{"compound": "rhombohedral LuMg₂SbO₆", "space_group": "R3", "method": "HSE06", "cell volume per atom [Å^3/atom]": 11.5}
{"compound": "cubic LiTiCu₄", "space_group": "F4̄3m", "method": "r2SCAN", "cell volume per atom [Å^3/atom]": 13.0}
{"compound": "rhombohedral MgSnSe₂", "space_group": "R3̄m", "method": "r2SCAN+rVV10", "cell volume per atom [Å^3/atom]": 23.9}
{"compound": "tetragonal SrPd₂Si₂", "space_group": "P4/nmm", "method": "r2SCAN", "cell volume per atom [Å^3/atom]": 18.5}
{"compound": "tetragonal SrAu₂Si₂", "space_group": "I4/mmm", "method": "PBEsol", "cell volume per atom [Å^3/atom]": 19.4, "observed": "volume = 19.36 Å³/atom (diffraction)"}
{"compound": "cubic InPo", "space_group": "Pm3̄m", "method": "r2SCAN+rVV10", "cell volume per atom [Å^3/atom]": 30.4}
{"compound": "tetragonal PtHgBi₂", "space_group": "P4/mmm", "method": "r2SCAN+rVV10", "cell volume per atom [Å^3/atom]": 24.9}
{"compound": "cubic potassium magnesium hydride", "space_group": "Pm3̄m", "method": "r2SCAN+rVV10", "cell volume per atom [Å^3/atom]": 12.6, "observed": "volume = 13.04 Å³/atom (diffraction)"}